First-principles data

Task: estimate the DFT-HSE06 result for the (010) surface of ZrTe2 (C2/m) (3.9 Å film) (remark: doubtful: this k-mesh is coarse for a metal).
Answer: electron affinity (EA) 4.34 eV

Task: estimate the DFT-r2SCAN result for the Cu-Sn-Pb compound Cu₄Sn₃Pb₅ (P-43m, no. 215).
Answer: enthalpy of formation 0.15 eV/atom

Q: What does MS1 give for AgSbS₂ (001) (P2/c, no. 13) (thickness t = 10.8 Å) (remark: doubtful: it includes the strain energy of another functional's geometry)?
A: The specific surface energy is 0.07 J m⁻².

Task: estimate the DFT-PBEsol result for CoPO4 (Pnma) (remark: not the ground state; doubtful: the moment doesn't fit the electron count, so bands are partly filled on this k-mesh).
Answer: max. atomic spin moment m_s 2.862 μ_B
In the lab, it shows an ordered moment of 3.1 μB (for Co, neutron powder diffraction).

Task: estimate the WC result for a Pb-for-Sr substitution in strontium tin oxide Sr₂SnO₄ (P4₂/ncm, no. 138) (1-in-8 replacement).
Answer: substitution energy 4.25 eV

Task: estimate the r²SCAN+rVV10 result for SnGeO₃ (R-3, no. 148).
Answer: enthalpy of formation -1.58 eV/atom

Task: estimate the r²SCAN+D3(BJ) result for a neutral vacancy on the O sublattice (site 4 of 5) in ordered Y₃Ta₀.₅Nb₀.₅O₇ (C2/m, no. 12) (44-atom supercell, elemental reference states).
Answer: defect formation energy 7.23 eV

Task: estimate the r²SCAN+rVV10 result for a neutral vacancy on the Pd sublattice (next to 6 Ag and 6 Pd) in Pd-Ag compound Pd₅Ag₄ (I4/mmm, no. 139) (27 atoms per supercell).
Answer: near-Fermi-level density of states (DOS, window half-width ≈ 0.4 eV) 0.607 states/eV per atom

Q: What does HISS give for LuSeO₃Cl (010) (Pnma, no. 62) (thickness t = 6.8 Å)?
A: The electron affinity (EA) is 1.88 eV.

Task: estimate the r²SCAN+rVV10 result for Ag2Rh2Pt5 (Imm2) (remark: doubtful: it includes the strain energy of another functional's geometry).
Answer: mixing enthalpy with respect to I4/mmm Rh₄Pt₅ and I4/mmm Ag₄Pt₅ 83.16 meV atom⁻¹

Q: What does MS-B86bl give for a (010)-oriented slab of Ta-Ir compound TaIr₂ (~12 Å thick, outermost Ir replaced by Au)?
A: The calculated energy band gap is 0.00 eV.

Q: What does vdW-DF2 give for a Pt-for-Pd substitution (next to 6 Au, 2 Cr and 4 Pd) in Cr-Pd-Au compound CrPd₃Au₂ (P2/m, no. 10) (1-in-12 replacement)?
A: The near-Fermi-level density of states (DOS, window half-width ≈ 0.4 eV) is 0.838 states/eV per atom, the net spin magnetization integrated over the cell is 0.000 μ_B and the max. atomic spin moment m_s is 3.133 μ_B.

Task: estimate the DFT-PBEsol result for Al substituting for As (next to 6 Cr and 3 Ti) in TiCrAs (P-62m) (1 in 9) (remark: doubtful).
Answer: net spin magnetization integrated over the cell 1.248 μ_B

Q: What does MACE-MPA-0 (machine-learned potential) give for the (100) facet of strontium aluminum titanium oxide SrAl₂TiO₆ (C2/c, no. 15) (thickness t = 7.8 Å)?
A: The specific surface energy is 0.43 J m⁻².

Q: What does r²SCAN+D3(BJ)-ATM give for β-ZrSi (100) (thickness t = 5.6 Å)?
A: The specific surface energy is 2.60 J m⁻².

Q: What does DFT-r2SCAN give for the (100) facet of Sr-Ca-Zn compound SrCa₂Zn₂ (Cmmm, no. 65) (thickness t = 4.4 Å)?
A: The specific surface energy is 0.62 J m⁻².

Q: What does DFT-r2SCAN give for Au substituting for Al in MgAl2O4 (I41/amd) (1 in 8)?
A: The substitution energy is 10.04 eV.

Q: What does MACE-MPA-0 (machine-learned potential) give for ordered Zr₂.₅Ti₁.₅CoAg₃ (I4mm, no. 107)?
A: The polycrystalline transverse sound velocity is 1.779 km/s and the θ_D^el is 228.2 K.

Task: estimate the TASK result for TlSe-type In₀.₅Ga₀.₅Se (I4/mcm, no. 140).
Answer: near-Fermi-level density of states (DOS, window half-width ≈ 0.4 eV) 0.108 states/eV per atom

Task: estimate the MACE-MPA-0 (machine-learned potential) result for Ti4Co3Pt (C2/m) (remark: doubtful).
Answer: mean atomic volume 14.0 Å³ per atom

Q: What does DFT-r2SCAN give for a (100) film of ZrAgAl (about 11 Å thick)?
A: The work function φ is 3.77 eV.

Task: estimate the HISS result for the (100) facet of Nb-Ni compound Nb₂Ni (I4/mcm, no. 140) (thickness t = 12.3 Å).
Answer: near-Fermi-level density of states (DOS, window half-width ≈ 0.2 eV) 0.748 states/eV per atom

Task: estimate the DFT-HSE06 result for a Mn-for-Cu substitution (site 1 of 3) in Co-Cu-Sn compound CoCu₅Sn₆ (R-3, no. 148) (1-in-20 replacement) (remark: doubtful: the cell isn't fully relaxed).
Answer: near-Fermi-level density of states (DOS, window half-width ≈ 0.4 eV) 0.308 states/eV per atom, spin polarization near the Fermi level -6.23 %, net spin magnetization integrated over the cell 10.6 μ_B and max. atomic spin moment m_s 4.073 μ_B

Task: estimate the DFT-HSE06 result for a Fe-for-Nb substitution (4-fold site) in niobium silicide Nb₃Si₂ (P4/mbm, no. 127) (16.7% Fe substitution).
Answer: near-Fermi-level density of states (DOS, window half-width ≈ 0.4 eV) 0.353 states/eV per atom, spin polarization near the Fermi level -10.25 %, net spin magnetization integrated over the cell 4.092 μ_B and max. atomic spin moment m_s 3.359 μ_B

Task: estimate the DFT-r2SCAN result for the (11-20) facet of vanadium oxide V₂O₃ (R-3, no. 148) (thickness t = 9.5 Å) (remark: doubtful).
Answer: specific surface energy 1.40 J m⁻²

Task: estimate the HSEsol result for Sc4Ru2PdGa (R-3m).
Answer: calculated energy band gap 0.00 eV

Task: estimate the HSE03 result for ordered Ga₀.₅Al₀.₅As₀.₅Sb₀.₅ (11-20) (R3m, no. 160) (thickness t = 10.4 Å).
Answer: calculated lowest direct band-gap energy E_dir 1.265 eV

Task: estimate the DFT-r2SCAN result for a neutral U vacancy in UOTe (P4/nmm) (24-atom cell) (remark: doubtful: the cells may be in different spin or electronic states, so their differences needn't come from the stated change).
Answer: near-Fermi-level density of states (DOS, window half-width ≈ 0.4 eV) 0.738 states/eV per atom

Q: What does N12 give for Ti₆C₂N (P4₂/mnm, no. 136)?
A: The mean atomic volume is 12.4 Å³ per atom.

Q: What does HSEsol give for the (10-10) facet of Mo-Co compound MoCo₅ (P-62m, no. 189) (thickness t = 15.1 Å)?
A: The calculated energy band gap is 0.00 eV.

Task: estimate the DFT-r2SCAN result for the (11-20) facet of cobalt molybdenum silicide Co₂MoSi₃ (R3m, no. 160) (thickness t = 7.6 Å) (remark: doubtful: it includes the strain energy of another functional's geometry).
Answer: specific surface energy 2.33 J m⁻²

Q: What does r²SCAN+SOC give for Pt substituting for Au (site 1 of 3) in Sr2MgAu4In3 (C222) (1 in 12)?
A: The near-Fermi-level density of states (DOS, window half-width ≈ 0.4 eV) is 0.464 states/eV per atom.